DFT results

1. Tl2PbBr4 (space group C2/m), -3.6% uniaxial strain along [100]: DFT (r2SCAN) atomic volume 35.8 Å3/atom
2. CaZnO2 (space group Pmmn), +1.2% biaxial strain in the (001) plane: DFT (PBEsol) atomic volume 11.8 Å3/atom
3. In3BN2Sb2 (space group Pm): r2SCAN+D3(BJ) atomic volume 20.6 Å3/atom
4. Sc4ZrAu (space group P4/mmm): DFT (PBEsol) atomic volume 22.0 Å3/atom
5. L10 CoPt (space group P4/mmm): DFT-LDA atomic volume 12.6 Å3/atom; vs lab value: volume 13.34 Å³/atom (diffraction)
6. Cu2In3Sn (space group Cmmm): hybrid DFT (HSE06) atomic volume 21.5 Å3/atom
7. YRhZn4 (space group F-43m): WC atomic volume 15.2 Å3/atom
8. half-Heusler TiNiGe: DFT (r2SCAN) atomic volume 14.8 Å3/atom
9. V5WRu4 (space group P4/mmm): PET-OMat-S (machine-learned potential) atomic volume 13.8 Å3/atom
10. CrB-type MnB, +1% biaxial strain in the (001) plane: DFT (PBEsol) atomic volume 8.2 Å3/atom; vs lab value: unstrained MnB (Pnma): volume 8.59 Å³/atom (300 K, diffraction)
11. Hf4ZrTiS2Se10 (space group P1), +1% biaxial strain in the (001) plane: MACE-MPA-0+D3(BJ) (machine-learned potential) atomic volume 23.4 Å3/atom
12. Sn2C3Si3 (space group Amm2): DFT (PBEsol) atomic volume 15.0 Å3/atom
13. NiCuGaAl (space group F-43m): DFT (r2SCAN) atomic volume 12.3 Å3/atom
14. Ni8Mg (space group I4/mmm): MACE-MPA-0 (machine-learned potential) atomic volume 11.4 Å3/atom
15. V2Se (space group P4/nmm), +0.8% uniaxial strain along [001]: r2SCAN+D3(BJ) atomic volume 15.6 Å3/atom
16. Ti3Pd2PtGe2Si (space group Amm2): DFT (r2SCAN) atomic volume 15.3 Å3/atom
17. Pd8Ni3Pt (space group P1), +0.8% uniaxial strain along [100]: PET-OMat-S (machine-learned potential) atomic volume 14.4 Å3/atom
18. scheelite HfGeO4: DFT (r2SCAN) atomic volume 10.3 Å3/atom; vs lab value: volume 10.34 Å³/atom (diffraction)
19. Lu2S3 (space group Pnma): DFT (r2SCAN) atomic volume 20.4 Å3/atom
20. Mn2AlB2 MAB phase: hybrid DFT (HSE06) atomic volume 8.8 Å3/atom; vs lab value: volume 9.35 Å³/atom (diffraction)
21. NbNi2Al (space group P4/mmm): AM05 atomic volume 12.7 Å3/atom
22. Ga2AlN2Sb (space group P63mc), at 1.5 GPa: r2SCAN+D3(BJ) atomic volume 15.8 Å3/atom
23. Si5GeSn4 (space group R3m): PET-MAD-S 1.6 (machine-learned potential) atomic volume 26.1 Å3/atom
24. SrLaAg2Si2 (space group Pmma): SevenNet-l3i5 (machine-learned potential) (remark: doubtful: it relaxed to a cell whose proportions differ from the given one's by over 8%) atomic volume 24.3 Å3/atom